| formula | space group | functional | ΔHf [eV/atom] | experiment |
|---|---|---|---|---|
| Cu₂Sb (dicopper antimonide) | P4/nmm, no. 129 | r²SCAN0 | -0.05 | formation enthalpy = -11.7 kJ/mol (298 K) |
| sphalerite-type copper(I) fluoride | - | revPBE+D3 | -0.49 | - |
| gamma′-tetrairon nitride | - | HSE06+D3 | -0.08 | formation enthalpy = -2.55 kcal/mol (298 K) |
| tetragonal strontium carbide | I4/mmm, no. 139 | vdW-DF3-opt2 | -0.05 | formation enthalpy = -18 kcal/mol, or -0.26 eV/atom (298 K) |
| full-Heusler LiPd₂Ge | - | r²SCAN | -0.59 | - |
| Cs₂ZnGe₃Se₈ | P2₁2₁2₁, no. 19 | revTPSS | -0.69 | - |
| CdSb | Pbca | LDA | -0.01 | formation enthalpy = -15.1 kJ/mol (298 K) |
| FeB-type YPt | - | BLYP | -1.47 | formation enthalpy = -208 kJ/mol (powder, direct synthesis calorimetry at 1473 K) |
| L21 Ni₂TiIn | - | HSEsol | -0.42 | formation enthalpy = -114 kJ/mol (298 K, direct reaction calorimetry) |
| eulytine-type bismuth germanate | - | HSE06 | -1.48 | - |
| K₂SiO₃ (potassium metasilicate) | P2₁/c, no. 14 | LAK | -2.55 | K2SiO3 (phase not stated): formation enthalpy = -1548.1 kJ/mol (single crystal, 298.15 K, HF solution calorimetry) |
| paraelectric antimony sulfoiodide | - | HSE06 | -0.33 | SbSI (phase not stated): formation enthalpy = -25.4 kcal/mol (vapour pressure measurement) |
| Gd3Ga5O12 | Ia-3d | rVV10 | -2.67 | - |
| cesium bismuth bromide perovskite | - | SCAN | -1.36 | - |
| hexagonal lanthanum oxysulfide | - | PBEsol | -3.22 | formation enthalpy = -1724 kJ/mol (powder, average of compiled experimental values) |
| Heusler Ru2MnGa | Fm-3m | PBE+D3 | -0.27 | - |
| RhSi (rhodium silicide) | P2₁/c, no. 14 | PBEsol | -0.89 | RhSi (P213): formation enthalpy = -122.17 kJ/mol |
| PdCrO2 | R-3m | r²SCAN+U | -1.67 | - |
| lawrencite (ferrous chloride) | - | LDA | -0.78 | formation enthalpy = -341.79 kJ/mol (298.15 K) |
| galena (PbS) | Fm-3m | rVV10 | -0.62 | formation enthalpy = -100.4 kJ/mol (298 K) |
| zinc-blende boron phosphide | F4̄3m, no. 216 | PBE+D3 | -0.47 | formation enthalpy = -0.629 eV/atom (cubic, 295 K, from violet phosphorus) |
| PrAlO3 | R-3c | r²SCAN+D3 | -3.61 | - |
| Rb₄Ge(P₂Se₆)₂ | Pca2₁, no. 29 | HSE06 | -0.63 | - |
| B11 ZrAg | - | LAK | -0.03 | - |
| BaHo2CuO5 | Pnma | r²SCANh | -3.06 | - |
| Co2TiGa | Fm-3m | rVV10 | -0.49 | formation enthalpy = -216.8 kJ/mol (powder, 298 K, high-temperature direct synthesis calorimetry) |
| thallium copper tin sulfide Tl₂Cu₂SnS₄ | Ibam, no. 72 | vdW-DF-cx | -0.34 | - |
| double perovskite Cs2NaFeCl6 | Fm-3m | BEEF-vdW | -1.68 | - |
| cubic RbBH4 | F-43m | vdW-DF3-opt2 | -0.42 | RbBH4 (Fm-3m): formation enthalpy = -246 kJ/mol (298 K) |
| Nb-Au compound NbAu₂ | P6/mmm, no. 191 | PBEsol | -0.20 | - |
| monoclinic tungsten dioxide | - | r²SCAN0 | -2.02 | formation enthalpy = -589.6 kJ/mol (298 K, Kubaschewski thermochemical tables) |
| lithium calcium osmium oxide LiCa₃OsO₆ | R3̄c, no. 167 | HSEsol | -2.42 | - |